Formula & Space group & experiment & Method & Average volume per atom [A^3/atom] \\
\hline
Sr2SnS3F2 & Pnma & volume = 20.79 Å³/atom (diffraction) & PBE+D3 & 20.7 \\
MnAl$_2$O$_4$ spinel & - & - & HSE06 & 9.8 \\